First-principles data

FePt4Ni3 (P4mm); PET-OMat-S (machine-learned potential); lowest optical phonon at the zone centre (negative if imaginary) 85.49 cm⁻¹
Y2FeIn (P63cm); GGA-PBE; volume 23 Å³ per atom
Ba3ZrTi2O9 (Cmmm); GGA-PBE; lattice constant a 5.774 Å; lattice constant b 17.32 Å; lattice constant c 4.113 Å; density 6.000 g/cm³; mean distance to the nearest neighbour 2.171 Å; shortest distance from O to its first shell of neighbours 1.973 Å
Cr2O3 (R-3c), +0.5% biaxial strain in the (11-20) plane; PET-OMat-S (machine-learned potential); energy relative to the unstrained cell 0.532 meV/atom; mean in-plane stress, positive in tension 1.678 GPa
CdZnGeO4 (Imma); DFT-LDA; volume 11 Å³ per atom
Ti3GeO8 (Cmmm), biaxial ε∥ = +2.4%, (010) plane; GGA-PBE; calculated band gap 1.4 eV
Sc2YGaAs4 (Pmmm), at 5 gigapascals; RPBE; density of states within about 0.2 eV of the Fermi level 0.196 states/eV per atom
lead zirconate (Amm2), at 3 gigapascals; GGA-PBEsol; lattice constant a 4.088 Å; lattice constant b 5.832 Å; lattice constant c 5.937 Å; density 8.127 g/cm³; mean distance to the nearest neighbour 2.086 Å; shortest distance from Zr to its first shell of neighbours 2.005 Å [expt.: PbZrO3 (Pbam) at ambient pressure: density 8.3 g/cm³; PbZrO3 (Amm2): a = 4.134, b = 5.89, c = 5.897 Å (diffraction, on the paper's own axes)]
SnGeSeTe (R3m); DFT-LDA; lowest optical phonon at the zone centre (negative if imaginary) 68.38 cm⁻¹
Sr2MnCoO6 (P4/mmm), -0.8% biaxial strain in the (100) plane; DFT-LDA; lattice constant c 7.492 Å; density 6.188 g/cm³; mean distance to the nearest neighbour 2.004 Å; shortest distance from Mn to its first shell of neighbours 1.843 Å; longest distance from Mn to its first shell of neighbours 1.872 Å; strain normal to the (100) plane 0.763 %
vanadium aluminum carbide MAX phase, under biaxial strain of +2% in the (0001) plane, other dimensions fixed; SCAN; density of states within about 0.2 eV of the Fermi level 0.580 states/eV per atom
wurtzite boron phosphide; GGA-PBE; calculated smallest direct gap 2.739 eV [expt.: BP (F-43m): smallest direct gap 4.25 eV (film, photo- and electroreflectance)]